L10 NiFe [P4/mmm], started as Cmmm by PBEsol -> volume 10.7 A^3/atom; vs expt.: volume = 11.49 Å³/atom (diffraction)
Co3InN [Pm-3m] by revPBE -> volume 11.7 A^3/atom
Ag2CdGeSe4 [Fmm2, no. 42] by PBEsol -> volume 25.7 A^3/atom
GeY2S4 [I-4m2] by PBE -> volume 23.8 A^3/atom
In2GaAs2Sb [Cm, no. 8], (100) in-plane biaxial strain of +1.6% by r2SCAN -> volume 29.2 A^3/atom
InGa3Se4 [P3m1, no. 156] by PET-MAD-S 1.6+D3(BJ) (machine-learned potential) -> volume 25.5 A^3/atom
Cu2SnS3 [Cm, no. 8], Imm2-ordered by r2SCAN -> volume 20.0 A^3/atom; vs expt.: Cu2SnS3 (Cc): volume = 20.06 Å³/atom (293 K, diffraction)
CoNiGeSi [Pmc21] by PBE -> volume 12.8 A^3/atom
simple cubic BaBiO3 by PET-OMat-S (machine-learned potential) -> volume 17.4 A^3/atom; vs expt.: BaBiO3 (C2/m): volume = 16.35 Å³/atom (diffraction)
Cd2Sn4S3Se3 [P2/m] by PBEsol -> volume 23.8 A^3/atom
Cd2HgS3 [Imm2] by PBE -> volume 26.4 A^3/atom
VCoNiSi3 [R3m], +2.4% uniaxial strain along [0001] by PET-OMat-S (machine-learned potential) -> volume 13.3 A^3/atom